First-principles data

AlAuS3 (Cc, #9) was studied in PET-MAD-S 1.6 (machine-learned potential), where its lowest optical phonon at the zone centre (negative if imaginary) equals 82.00 cm⁻¹. Within DFT-LDA, potassium phosphide (P63/mmc, #194) (under +3.6% shear between [1-100] and [0001]) is found to have an energy relative to the unstrained cell of 0.786 meV/atom and a shear stress of 0.217 GPa. Within DFT (PBEsol), Al2GaF9 (P4/mmm, #123) (remark: doubtful) is found to have a volume of 12.3 Å³/atom. Within DFT (PBE), LuY3O6 (R3, #146) is found to have a mean electron mass of 0.47 m_e. Al2LuLaO6 (I-42m, #121) (+2% equibiaxial strain in (001)) was studied in r2SCAN meta-GGA, where its energy relative to the unstrained cell equals 8.418 meV/atom and its mean in-plane stress, positive in tension equals 6.233 GPa. CoAl3 (P4/mmm) (-1.2% uniaxial strain along [100]) was studied in PET-OMat-S (machine-learned potential), where its lowest optical phonon at the zone centre (negative if imaginary) equals 68.00 cm⁻¹. lithium gallium oxide (Pna21, #33) (+0.5% equibiaxial strain in (010)) was studied in DFT (PBE), where its hole mass (harmonic mean over directions) equals 1.171 m_e, its energy relative to the unstrained cell equals 0.233 meV/atom and its mean in-plane stress, positive in tension equals 0.808 GPa. Within DFT (PBEsol), Hf2Zr2CN3 (Imm2) (+1% biaxial strain in the (010) plane) is found to have a volume of 12.0 Å³/atom. MnCoB (Pnma) was studied in DFT (PBEsol) (remark: not the ground state), where its density of states within about 0.4 eV of the Fermi level equals 0.892 states/eV per atom, its spin polarisation near the Fermi level equals 17.23 % and its largest spin moment on one atom equals 1.205 μB. Within DFT-LDA, Ga8P3As2Sb3 (Pm) (+1.2% biaxial strain in the (100) plane) is found to have an energy relative to the unstrained cell of 3.153 meV/atom and a mean in-plane stress, positive in tension of 1.739 GPa. When MgZn2O3 (alloy, P63mc) is measured, the band gap is 3.99 eV (film, optical transmission). Within HSE06@PBE, MgZn2O3 (Cm) (+2.4% biaxial strain in the (100) plane, other dimensions held) is found to have a calculated band gap of 3.17 eV. AgTiHf (I4mm, #107) ((100) plane strained biaxially by +1%, remaining dimensions unchanged) was studied in DFT-LDA, where its density of states within about 0.2 eV of the Fermi level equals 0.537 states/eV per atom and its mean Fermi velocity equals 3.901 10⁵ m/s. Within DFT (PBEsol), ScCsRb2F6 (I4/m, #87) is found to have an energy of formation of -3.27 eV/atom. In the lab, BaO (Fm-3m) shows a longitudinal speed of sound of 4.523 km/s (rock salt, 298 K, adiabatic, Hill average of single-crystal constants, ultrasonic pulse), a transverse speed of sound of 2.473 km/s (rock salt, 280 K, adiabatic, Hill average of single-crystal constants, ultrasonic pulse) and a Debye temperature of 291 K (NaCl structure, from elastic constants, from measured elastic constants). Within MACE-MPA-0+D3(BJ) (machine-learned potential), rock-salt BaO (Fm-3m) is found to have a longitudinal speed of sound in a polycrystal of 4.420 km/s, a transverse speed of sound in a polycrystal of 2.459 km/s and an elastic Debye temperature of 294.2 K. LiSbO2 (P4mm) (-1.6% uniaxial strain along [110]) was studied in DFT-LDA, where its energy relative to the unstrained cell equals 1.944 meV/atom and its uniaxial stress, positive in tension equals -2.970 GPa. Within DFT-LDA, CdHgS2 (P3m1) (+1.6% biaxial strain in the (10-10) plane) is found to have an energy relative to the unstrained cell of 3.036 meV/atom and a mean in-plane stress, positive in tension of 1.240 GPa. Ge2SnSiO8 (Pm, #6) (+0.5% equibiaxial strain in (001)) was studied in rigid-ion Morse (force field), where its energy relative to the unstrained cell equals 0.671 meV/atom and its mean in-plane stress, positive in tension equals 2.215 GPa. Within DFT (PBE), plattnerite (lead(IV) oxide) (under uniaxial strain of +1.6% in the [110] direction, other dimensions fixed) is found to have a mean distance to the nearest neighbour of 2.212 Å, a shortest distance from Pb to its first shell of neighbours of 2.205 Å and a longest distance from Pb to its first shell of neighbours of 2.252 Å. Cd3STe2 (Cm, #8) was studied in HSE06@PBE, where its calculated band gap equals 0.96 eV. A sheet of MoSnSe4 (uniaxial strain ε_yy = +1.6%, y in-plane and ⊥ shortest lattice vector) was studied in DFT (PBE), where its density of states within about 0.2 eV of the Fermi level equals 0.337 states/eV per atom and its uniaxial stress, positive in tension equals 0.798 N/m. Within DFT (PBE), AgNa4Cl5 (Immm, #71) ([010] axis strained uniaxially by -1%) is found to have a volume of 22.6 Å³/atom. Experiment gives MgSiN2 (Pna21) at ambient pressure a density of 3.12 g/cm³ (X-ray density, X-ray powder diffraction). chalcopyrite magnesium silicon nitride (7.5 GPa) was studied in DFT (PBE), where its lattice constant a equals 4.582 Å, its lattice constant c equals 7.900 Å, its density equals 3.220 g/cm³, its mean distance to the nearest neighbour equals 1.828 Å, its shortest distance from Si to its first shell of neighbours equals 1.745 Å and its longest distance from Si to its first shell of neighbours equals 1.745 Å. zinc silicon nitride (P3m1, #156) was studied in DFT-LDA, where its mean electron mass equals 0.28 m_e. Within PET-OMat-S (machine-learned potential), Zn5Ge (R32, #155) (+1.5% equibiaxial strain in (0001)) (remark: doubtful: it relaxed to a cell whose proportions differ from the given one's by over 8%) is found to have a volume of 16.5 Å³/atom. PtCo3Si4 (R3, #146) was studied in GFN1-xTB (tight binding) (remark: without LO-TO splitting), where its top optical phonon equals 391 cm-1. Within DFT (PBEsol), a sheet of ordered NbS1.5Se0.5 (remark: doubtful) is found to have a work function of 5.88 eV. SnCdSeTe (P4mm) was studied in DFT-LDA, where its volume equals 26.3 Å³/atom. Within PET-OMAD-S+D3(BJ) (machine-learned potential), InAgCl4 (C2/m, #12) (+1.5% equibiaxial strain in (100)) is found to have a volume of 23.8 Å³/atom. bismuth(III) phosphate (Cmcm, #63) ((010) plane strained biaxially by +2.25%, remaining dimensions unchanged) was studied in DFT (PBEsol), where its energy relative to the unstrained cell equals 8.234 meV/atom and its mean in-plane stress, positive in tension equals 4.338 GPa. alane (R-3c, #167) ([0001] axis strained uniaxially by -2%) was studied in DFT (PBEsol), where its mean electron mass equals 0.30 m_e. CaPbO2 (Pmma) was studied in revPBE+D3(BJ), where its volume equals 16.1 Å³/atom. Within r2SCAN meta-GGA, NiPt2CoGe4 (Pm, #6) is found to have a lattice constant a of 5.423 Å, a lattice constant b of 3.580 Å, a lattice constant c of 6.062 Å, a density of 11.26 g/cm³, a mean distance to the nearest neighbour of 2.383 Å and a β of the conventional cell of 90.25 °.